[r2SCAN+rVV10] IrS4 (space group P21/c), neutral S vacancy: total magnetic moment change ΔM upon vacancy formation = 0.00 μ_B
[r2SCAN meta-GGA] Nd11Ni4In9 (space group Cmmm, #65): E_f = -0.6 eV/atom
[r2SCAN meta-GGA] Hf2CSe (space group P63/mmc): net magnetic moment μ = 0.0 Bohr magnetons per atom
[HSE06, as a correction to r2SCAN+rVV10] cubic gallium phosphide, (1 1 0) slab: ionization potential from the HSE06 hybrid functional = 5.72 eV, HSE06 electron affinity = 3.51 eV [experiment: ionisation energy = 6.01 eV ((110) face), electron affinity = 3.45 eV (single crystal, (110) face, cleaved surface, approximate preliminary value, photoemission)]
[PBE0] NdZr15O32 (space group P1, #1): crystal density = 5.85 g/cm³, decomposition energy ΔEd (compound minus competing phases) = 46 meV atom⁻¹
[r2SCAN meta-GGA] CaTi4(PO4)6 (space group R-3), (2-1-16) surface (remark: may be polar): surface energy σ = 1.0 J m⁻²
[HSE06 hybrid DFT] BiScS3 (space group P21/m): calculated VBM–CBM gap = 1.9 eV
[r2SCAN+U ΔSCF, scaled to measurement] CaAl2Se2S2 (space group Fddd, #70): estimated energy of the first Ce³⁺ 4f–5d absorption band = 2.93 eV
[r2SCAN+U] Ba2ScMoO6 (space group I4/mmm, #139): largest local moment = 0.51 μ_B, μ_0M_s = 0.00 T, energy advantage of parallel spin alignment over the best alternative arrangement = -25 meV per magnetic atom
[r2SCAN meta-GGA] BaPdAs2 (space group Cmcm): net magnetic moment μ = 0.0 Bohr magnetons per atom
[r2SCAN meta-GGA] PrCo2Ge2 (space group I4/mmm, #139), (0 0 1) slab, no spin: work function φ = 2.0 eV
[r2SCAN meta-GGA] Ta5GaSn2 (space group I4/mcm): E_f = -0.1 eV/atom
[DFT (PBEsol)] TaV3C (space group Pnma), (100) surface: surface energy σ = 3.1 J m⁻²
[r2SCAN+rVV10] wurtzite gallium nitride: average volume per atom = 11 A^3/atom [experiment: volume = 11.52 Å³/atom (diffraction)]
[r2SCAN meta-GGA] Sc2ZrN3 (space group Immm): E_f = -2.1 eV/atom
[HSE06 hybrid DFT] La7LuTi8Sb8O48 (space group P312, #149): calculated VBM–CBM gap = 4.7 eV
[PBEsol, Reuss's bound at 300 K] CrB-type ScGa: BR (300 K, PBEsol) = 77.7 GPa
[DFT (PBEsol)] orthorhombic heptachromium tricarbide, (0 1 1) slab, no spin: surface energy σ = 3.3 J m⁻²
[a fit to the RPA's screening (on r2SCAN's bands)] antiperovskite trisodium oxybromide: inverse range of the dielectric screening = 1.16 Å⁻¹
[r2SCAN+D4] B16Se15S (space group Cm, #8): rigidity modulus = 39 GPa, modulus of elasticity in tension = 92 GPa
[r2SCAN+rVV10] Sr2H3I (space group P-3m1, #164): ⟨γ⟩_Wulff = 0.51 J m⁻², Wulff area fraction of the main facet family = 64 %, flatness of the Wulff polyhedron = 1, elongation of the equilibrium crystal shape = 1.07, sphericity of the equilibrium crystal shape = 0.906, formation energy ΔEf for a 5 nm crystallite = -0.959 eV/atom
[r2SCAN+rVV10] K3Hg8In3 (space group Immm, #71), (1 1 4) slab: surface energy σ = 0.5 J m⁻²
[r2SCAN meta-GGA] Ruddlesden-Popper strontium orthotitanate: elongation of the equilibrium crystal shape = 1, flatness of the Wulff polyhedron = 1.25, Wulff area fraction of the main facet family = 38 %, ⟨γ⟩_Wulff = 0.96 J m⁻², formation energy ΔEf for a 5 nm crystallite = -3.235 eV/atom, sphericity of the equilibrium crystal shape = 0.88
[r2SCAN+rVV10] Ge2Te3 (space group C2/m, #12): average volume per atom = 35 A^3/atom
[G0W0 from r2SCAN] monoclinic strontium orthosilicate, atoms: as cut: calculated G0W0 band gap = 7.59 eV
[r2SCAN+rVV10] RuTeSe (space group P213, #198): average volume per atom = 20 A^3/atom
[r2SCAN meta-GGA] Ti4CN3 (space group Pm-3m, #221): net magnetic moment μ = 0.0 Bohr magnetons per atom
[TASK] KMgAsO4 (space group P21, #4): TASK-calculated energy separation between the lowest direct gap and the fundamental gap = 0.00 eV
[r2SCAN meta-GGA] hexagonal pentatitanium trisilicide, no spin: crystal density = 4.38 g/cm³, E_coh = 5.48 eV/atom, density of states at the Fermi level = 0.489 per eV per atom [experiment: Ti5Si3 (P63/mcm): density = 4.3 g/cm³]
[HSE06 hybrid DFT] Cr4Sn3Ru(PO4)8 (space group Cm, #8): crystal density = 4.18 g/cm³, decomposition energy ΔEd (compound minus competing phases) = 118 meV atom⁻¹
[r2SCAN meta-GGA] RhSi15C16 (space group Cm): crystal density = 3.54 g/cm³, decomposition energy ΔEd (compound minus competing phases) = 161 meV atom⁻¹, E_coh = 6.32 eV/atom
[r2SCAN meta-GGA] Nd2GaTe (space group Cmcm), (010) surface: surface energy σ = 0.3 J m⁻²